How well do first-principles methods describe NaInSi2O6 pyroxene?

Bulk modulus: calculated: DFT (r2SCAN) 110 GPa; r²SCAN+rVV10 112 GPa | experiment: 109 GPa (single crystal, single-crystal X-ray diffraction in a diamond anvil cell to 7.83 GPa)
Volume: calculated: hybrid DFT (HSE06) 11.72 Å³/atom; SevenNet-0+D3(BJ) (machine-learned potential) 11.8 Å³/atom; DFT (PBEsol) 11.71 Å³/atom; the RPA on the volume (on PBEsol's orbitals) 11.64 Å³/atom; MACE-MPA-0 (machine-learned potential) 12.13 Å³/atom; DFT (PBE) 12.11 Å³/atom; DFT (r2SCAN) 11.65 Å³/atom; r²SCAN+rVV10 11.51 Å³/atom | experiment: 11.59 Å³/atom (diffraction)
Density: calculated: r²SCAN+rVV10 4.18 g/cm³; hybrid DFT (HSE06) 4.11 g/cm³; DFT (r2SCAN) 4.13 g/cm³; DFT (PBE) 3.97 g/cm³; DFT (PBEsol) 4.091 g/cm³ | experiment: 4.13 g/cm³ (pyroxene, calculated from X-ray cell)